Task: estimate the r2SCAN+rVV10 result for AlB2N3 [R32].
Answer: calculated band gap 2.61 eV

Experimentally, ZnTe (P63mc) has a band gap of 2.3 eV (nanostructure, micro-photoluminescence of single nanowires at room temperature).
Task: estimate the PBE0@PBE result for hexagonal ZnTe [P6_3mc].
Answer: calculated band gap 3.15 eV

Q: What does PBE give for AlTaO4 [P1] (Cm order with 62% unlike pairs)?
A: The calculated band gap is 3.76 eV.

Q: What does PBEsol give for Al3PAs2 [P3m1] (on the lattice of Ga3PAs2)?
A: The calculated band gap is 1.23 eV.

Task: estimate the PBE result for SrCaMoO4 [I4mm].
Answer: calculated band gap 0.00 eV

Task: estimate the AM05 result for Ga2AsBi [P-4m2] (-1.5% biaxial strain in the (110) plane).
Answer: calculated band gap 0.00 eV

Task: estimate the PBEsol result for ScV2N2I [P-6m2].
Answer: calculated band gap 0.00 eV

Task: estimate the PBEsol result for InAuS3 [C2/c].
Answer: calculated band gap 0.48 eV

Q: What does PBE give for HCdOCl [P6_3mc] (+1.2% uniaxial strain parallel to [11-20])?
A: The calculated band gap is 2.45 eV.

Experiment gives unstrained SiC (6H) a band gap of 3.0 eV (indirect, approximate).
Q: What does PBE0@PBE give for 10H-SiC [P3m1] (+1% uniaxial strain parallel to [1-100])?
A: The calculated band gap is 3.51 eV.

Task: estimate the RPBE result for Be2Cr [P63/mmc] (-2.4% biaxial strain in the (10-10) plane, other dimensions held) (remark: doubtful).
Answer: calculated band gap 0.00 eV

Q: What does LAK give for HfTiTaN3 [P3m1]?
A: The calculated band gap is 0.00 eV.

Task: estimate the PBEsol result for Mo4N3 [I4/mmm].
Answer: calculated band gap 0.00 eV

Task: estimate the HSE06@PBE result for ordered WSe1.5S0.5 [Cm] ((100)-plane biaxial strain: +1.5%).
Answer: calculated band gap 1.28 eV

Experimentally, GaSb (F-43m) has a band gap of 0.73 eV (298 K).
Q: What does r2SCAN+SOC give for zinc-blende GaSb [F-43m]?
A: The calculated band gap is 0.00 eV.

Q: What does rSCAN give for Ac2ZnSn [Fm-3m] ((001)-plane biaxial strain: -1%)?
A: The calculated band gap is 0.00 eV.

Task: estimate the r2SCAN+rVV10 result for Mo2Co [Fm-3m] (P = 3 GPa).
Answer: calculated band gap 0.00 eV

Task: estimate the GW (G0W0@PBE) result for ScInGa2O6 [P3m1].
Answer: calculated band gap 3.35 eV

Q: What does GFN1-xTB (tight binding) give for ordered Sn0.5Si1.5GeC [Cm] (biaxially strained by +1% in the (001) plane, cell otherwise fixed) (remark: doubtful: the gap is so narrow that the bands may be crossed or inverted)?
A: The calculated band gap is 0.02 eV.

Measurements on Cd0.5Zn0.5Se (alloy, F-43m) find a band gap of 2.1 eV (experimental value quoted from Adachi's 2009 compilation).
Task: estimate the LDA result for ordered Cd0.5Zn0.5Se [R3m].
Answer: calculated band gap 0.49 eV

Q: What does PBE give for ordered MnP0.5As0.5 [P-6m2]?
A: The calculated band gap is 0.00 eV.

Q: What does r2SCAN+SOC give for HgGeSb2 [R3m] (+1.6% uniaxial strain parallel to [0001])?
A: The calculated band gap is 0.00 eV.

Q: What does SCAN give for TaCoMo [P3m1]?
A: The calculated band gap is 0.00 eV.

Task: estimate the HSE03 result for NaLiO8Cl2 [Amm2] (+2.4% biaxial strain in the (100) plane).
Answer: calculated band gap 7.05 eV

Q: What does HSE06 give for Cs2RbGaF6 [Fm-3m]?
A: The calculated band gap is 8.03 eV.

Experimentally, unstrained AlN (zincblende, F-43m) has a band gap of 5.34 eV.
Q: What does PBEsol give for 3C-AlN ((110)-plane biaxial strain: +1.6%)?
A: The calculated band gap is 3.04 eV.

Task: estimate the PBE result for MgNi4S6 [R-3].
Answer: calculated band gap 0.00 eV

Measurements on PbSnO3 (Fd-3m) find a band gap of 2.8 eV (powder, UV-vis diffuse reflectance).
Q: What does GW (G0W0@PBE) give for cubic perovskite PbSnO3?
A: The calculated band gap is 2.74 eV.

Measurements on GaAs (F-43m) find a band gap of 1.42 eV (298 K, direct).
Q: What does LDA give for zinc-blende GaAs [F-43m]?
A: The calculated band gap is 0.43 eV.

In experiments on unstrained BiSb3Te6 (alloy, R-3m), the band gap is 0.17 eV (FTIR absorption edge).
Task: estimate the PBE+D3(BJ) result for BiSb3Te6 [R3m] (+0.5% uniaxial strain along [1-100]).
Answer: calculated band gap 0.00 eV

Task: estimate the PBEsol result for ordered CoGe0.25Si0.75 [R3] (P = 3 GPa).
Answer: calculated band gap 0.00 eV

Q: What does PBEsol give for CoNi2B3 [C2/m]?
A: The calculated band gap is 0.00 eV.